According to HSE06 hybrid DFT, orthorhombic La$_4$Ni$_3$O$_{10}$ (Cmce, no. 64) has a ΔH$_f$ of -2.59 eV per atom.
Experimentally, PbWO4 (I41/a) has a formation enthalpy of -1122 kJ/mol (298 K). According to BEEF-vdW, with its ensemble's spread, scheelite-type PbWO4 (I41/a) has a ΔH$_f$ of -1.98 eV per atom.
As measured, MgMoO4 (C2/m) has a formation enthalpy of -329.9 kcal/mol (298 K). According to RPA, β-MgMoO$_4$ (C2/m, no. 12) (at the r²SCAN equilibrium geometry) has a ΔH$_f$ of -2.38 eV per atom.
Measurements on CuFe2O4 (phase not stated) find a formation enthalpy of -230.69 kcal/mol (single crystal, 298 K). According to RPBE, inverse spinel CuFe$_2$O$_4$ (Imma, no. 74) has a ΔH$_f$ of -0.94 eV per atom.
As measured, Tl2S (R-3) has a formation enthalpy of -22.7 kcal/mol (298 K). According to SCAN, rhombohedral Tl$_2$S (R3, no. 146) has a ΔH$_f$ of -0.39 eV per atom.
According to RPBE, hexagonal SrFe$_{12}$O$_{19}$ (P6$_3$/mmc, no. 194) has a ΔH$_f$ of -1.27 eV per atom.
Experimentally, Zr5Sn3 (P63/mcm) has a formation enthalpy of -569.6 kJ/mol (direct synthesis calorimetry). At the HSE06 hybrid DFT level, hexagonal Zr$_5$Sn$_3$ (P6$_3$/mcm, no. 193) shows a ΔH$_f$ of -0.68 eV per atom.
When RhGe (Pnma) is measured, the formation enthalpy is -110 kJ/mol (by direct synthesis calorimetry). According to GGA-PBEsol, MnP-type RhGe has a ΔH$_f$ of -0.58 eV per atom.
At the GGA-PBE level, orthorhombic Re$_2$P (Pnma, no. 62) shows a ΔH$_f$ of -0.30 eV per atom.
At the LAK level, orthorhombic La$_2$ZrS$_5$ (Pnma, no. 62) shows a ΔH$_f$ of -2.26 eV per atom.
At the vdW-DF3-opt2 level, HgCr2Se4 (Fd-3m) shows a ΔH$_f$ of -0.41 eV per atom.
According to GGA-PBE, marcasite RuP$_2$ has a ΔH$_f$ of -0.64 eV per atom.
According to RPBE, CsTa₃O₆(SeO₃)₂ (P3̄m1) has a ΔH$_f$ of -2.01 eV per atom.
Measurements on NiSi (Pnma) find a formation enthalpy of -86.3 kJ/mol. At the DFT-LDA level, MnP-type NiSi (Pnma, no. 62) shows a ΔH$_f$ of -0.61 eV per atom.
According to BLYP, BaYb2CuO5 (Pnma) has a ΔH$_f$ of -2.45 eV per atom.
At the r²SCAN, corrected for spin-orbit coupling level, orthorhombic CsYHgSe$_3$ (Cmcm, no. 63) shows a ΔH$_f$ of -1.47 eV per atom.